Compound  Space group  System  Functional  Remark  Result  expt.
monoclinic LiAg$_{3}$Cl$_{4}$  C2/m  +3% (001) biaxial strain  PBE+D3(BJ)  doubtful: the differences between the cells may be largely numerical noise or rounding  hole conductivity effective mass (directional harmonic mean) 1.010 mₑ  -
sulvanite-type copper tantalum telluride  -  -  PET-OMat-S (machine-learned potential)  without LO-TO splitting  highest-frequency Γ mode without LO–TO splitting 214 cm⁻¹  -
Li3TaSe2Te2  F-43m  -  PBEsol  -  configurational energy (Cmm2 ordering taken as zero) 3.350 meV/atom  -
Hf2ZrSnS8  P-42m  at 5 GPa  HSEsol  -  theoretical minimum direct band gap 1.566 eV  -
monoclinic NbPtS$_{4}$  P2/m  -  rev-vdW-DF2  doubtful: it includes the strain energy of another functional's geometry  E$_{f}$ -0.71 eV/atom  -
rhombohedral CSi$_{3}$  R3  -  r2SCAN+rVV10  -  theoretical band-gap energy 0.48 eV  -
PdNiAs  P-62m  +2.4% uniaxial strain along [11-20]  PBE  -  lattice parameter a 6.239 Å; lattice parameter c 3.744 Å; theoretical density 9.328 g/cm³; average nearest-neighbour interatomic distance 2.446 Å; shortest Pd–neighbor distance in the first coordination shell 2.546 Å; longest Pd–X distance (X = first-shell neighbor) 3.346 Å  unstrained PdNiAs (majakite): density = 10.42 g/cm³ (X-ray density)
cubic molybdenum trioxide  -  -  r2SCAN  -  E$_{f}$ -2.01 eV/atom  MoO3 (molybdite, Pnma): formation enthalpy = -745.2 kJ/mol, or -1.931 eV/atom (298 K)
tetragonal Au$_{4}$NI  I$\bar{4}$m2  -  LDA  -  DOS within ~0.2 eV of E$_{F}$ 0.177 states/eV per atom  -
tetragonal Pb$_{2}$FeNbO$_{6}$  P4/mmm  -0.75% (100) biaxial strain  PBEsol  -  average volume per atom 12.2 Å³ per atom  -
tetragonal CsRbFCl  P4/mmm  -  PBEsol  -  lattice parameter a 4.631 Å; lattice parameter c 6.188 Å; theoretical density 3.414 g/cm³; average nearest-neighbour interatomic distance 3.094 Å  -
tetragonal digallium pentatelluride  I4/m  -  PBEsol  -  average volume per atom 30.0 Å³ per atom  -
Sb2Sn2O7  Fd-3m  -  B3LYP  -  theoretical minimum direct band gap 3.914 eV  -
hexagonal Rb$_{4}$CuPBr$_{3}$  P$\bar{6}$m2  under an applied pressure of 2 GPa  RPBE  -  net magnetization 0.00 μB/atom  -
6H-silicon carbide  P6$_{3}$mc  -0.8% (0001) biaxial strain  PBE  -  average volume per atom 10.4 Å³ per atom  unstrained SiC (6-layer polytype, P63mc): volume = 10.36 Å³/atom (diffraction)
Hf2NbTiO8  P-42m  -  PBE  -  average volume per atom 10.9 Å³ per atom  -